How well do first-principles methods describe ErRhSn (P-62m)?

### Volume
| source | value | notes |
|---|---|---|
| DFT (PBE) | 20.86 Å³/atom | calculated |
| r2SCAN meta-GGA | 20.44 Å³/atom | calculated |
| measured | 20.32 Å³/atom | diffraction |